{"formula": "rhombohedral SrCrI6O18", "sg": "R3", "xc": "PBE+U", "formation energy from the elements [eV per atom]": -1.16}
{"formula": "wurtzite AlN", "case": "-0.75% biaxial strain in the (0001) plane", "xc": "r²SCAN+D3(BJ)", "low-frequency dielectric constant": 8.0, "measured": "unstrained AlN (wurtzite, P63mc): static permittivity = 8.5 (300 K)"}
{"formula": "hexagonal Hg3B2Ge3C2", "sg": "P-6m2", "xc": "PBEsol", "electronic density of states near the Fermi level (within about 0.2 eV) [states/eV per atom]": 0.284}
{"formula": "rhombohedral ordered Zr0.5Ti0.5Ge", "sg": "R-3m", "xc": "PET-OMAD-S (machine-learned potential)", "formation energy from the elements [eV per atom]": -0.67}
{"formula": "Bi2Te3", "case": "sheet", "xc": "PBEsol+D3", "VBM depth below vacuum [eV]": 5.33}
{"formula": "monoclinic Mo3ReS5Se3", "sg": "Cm", "xc": "PBE+D3(BJ)", "formation energy from the elements [eV per atom]": -0.74}
{"formula": "monoclinic NaMnF4", "sg": "P2_1/c", "case": "+3% biaxial strain in the (001) plane", "xc": "PBE", "longest Mn–X distance (X = first-shell neighbor) [Å]": 1.897, "lattice strain perpendicular to the (001) planes [%]": -2.195}
{"formula": "orthorhombic CoFe", "sg": "Cmm2", "case": "+1.5% biaxial strain in the (010) plane", "xc": "MEAM (force field)", "volume [Å³/atom]": 11.6, "measured": "unstrained CoFe (Pm-3m): volume = 11.66 Å³/atom (diffraction)"}
{"formula": "monoclinic Cu2Ga2SSe3", "sg": "C2", "xc": "PET-OMAD-S (machine-learned potential)", "volume [Å³/atom]": 20.6}
{"formula": "tetragonal Ga5P2As2Sb", "sg": "I-4m2", "xc": "PBE", "remark": "doubtful: the gap is so narrow that the bands may be inverted", "mh* (harmonic average over directions) [mₑ]": 0.061}
{"formula": "tetragonal IrCo2Ga3", "sg": "P4/mmm", "case": "at 6 GPa", "xc": "PET-OMat-S (machine-learned potential)", "volume [Å³/atom]": 12.4}
{"formula": "tetragonal perovskite PbTiO3", "case": "-1% biaxial strain in the (001) plane", "xc": "PBE", "remark": "doubtful", "mh* (harmonic average over directions) [mₑ]": 0.464}
{"formula": "rhombohedral CdGeN2", "sg": "R3m", "case": "at 12 GPa", "xc": "PBE+D3(BJ)", "remark": "doubtful", "electronic density of states near the Fermi level (within about 0.2 eV) [states/eV per atom]": 0.086}
{"formula": "trigonal InAgCu2", "sg": "P-3m1", "xc": "SCAN", "calculated band gap [eV]": 0.00}
{"formula": "Cu3Au-type PtCu3", "xc": "r2SCAN", "K0 [GPa]": 191}
{"formula": "hexagonal SnO2", "sg": "P6_322", "xc": "PBE", "calculated band gap [eV]": 1.91, "measured": "SnO2 (phase not stated): band gap = 3.5 eV (approximate value, undoped n-type)"}
{"formula": "cubic CoNiSi", "sg": "F-43m", "xc": "r2SCAN", "total magnetic moment per atom [μB per atom]": 0.63}
{"formula": "α-TiNBr", "case": "-4.5% uniaxial strain along [001], other dimensions held", "xc": "HSE06", "calculated band gap [eV]": 1.57}
{"formula": "orthorhombic Ca4Co6MoO16", "sg": "Fmm2", "xc": "PBE+U", "a-axis lattice constant [Å]": 13.49, "b-axis length [Å]": 13.55, "cell length c [Å]": 9.648}
{"formula": "Ge5SnN8", "sg": "Pm", "xc": "HSE06@PBE", "calculated Eg^dir [eV]": 2.850}
{"formula": "PbZnS2", "sg": "P3m1", "xc": "HSE06@PBE", "calculated Eg^dir [eV]": 2.320}
{"formula": "trigonal ordered In0.25Ga0.75P", "sg": "P3m1", "case": "on the lattice of InGa3As4", "xc": "PBEsol", "CBM effective mass [mₑ]": 0.04}
{"formula": "rhombohedral CsGa7", "sg": "R-3m", "case": "-1% uniaxial strain along [0001]", "xc": "LDA", "electronic density of states near the Fermi level (within about 0.4 eV) [states/eV per atom]": 0.183, "E(ε) − E(0) [meV/atom]": 0.641, "applied uniaxial stress (σ > 0 for tension) [GPa]": -0.969}
{"formula": "monoclinic ZrMo5N6", "sg": "C2/m", "case": "on the lattice of ZrTi5N6", "xc": "AM05", "electronic density of states near the Fermi level (within about 0.4 eV) [states/eV per atom]": 0.516}
{"formula": "monoclinic ordered PtGe0.25Si0.75", "sg": "P2_1", "xc": "WC", "remark": "doubtful: it includes the strain energy of another functional's geometry", "formation energy from the elements [eV per atom]": -0.64}
{"formula": "Li2HgI4", "sg": "I-4", "xc": "revPBE+D3(BJ)", "remark": "without LO-TO splitting", "maximum zone-center phonon frequency (no LO-TO splitting) [cm⁻¹]": 350}
{"formula": "GeSe", "case": "sheet, +4.8% uniaxial strain along a shortest lattice vector", "xc": "PBE", "remark": "doubtful: the k-points may have missed a band edge, or a crossing of bands", "calculated band gap [eV]": 0.67}
{"formula": "cubic YAg", "sg": "Pm-3m", "xc": "PET-OMat-S (machine-learned potential)", "volume [Å³/atom]": 24.2, "measured": "volume = 23.52 Å³/atom (diffraction)"}
{"formula": "rhombohedral Pt2Cu3", "sg": "R-3m", "case": "-1% biaxial strain in the (11-20) plane", "xc": "PET-OMat-S (machine-learned potential)", "E(ε) − E(0) [meV/atom]": 2.690, "avg. in-plane stress (+ = tension) [GPa]": -3.188}
{"formula": "full-Heusler LiIrGa2", "xc": "PBE", "electronic density of states near the Fermi level (within about 0.2 eV) [states/eV per atom]": 0.411, "Fermi velocity averaged over the Fermi surface [10⁵ m/s]": 7.785}
{"formula": "K2PbZnAs2", "sg": "P-6m2", "xc": "LDA", "volume [Å³/atom]": 29.1}
{"formula": "orthorhombic Co7Zn5BC2", "sg": "Pmma", "xc": "PBE", "a-axis lattice constant [Å]": 10.40, "b-axis length [Å]": 2.647, "cell length c [Å]": 11.36}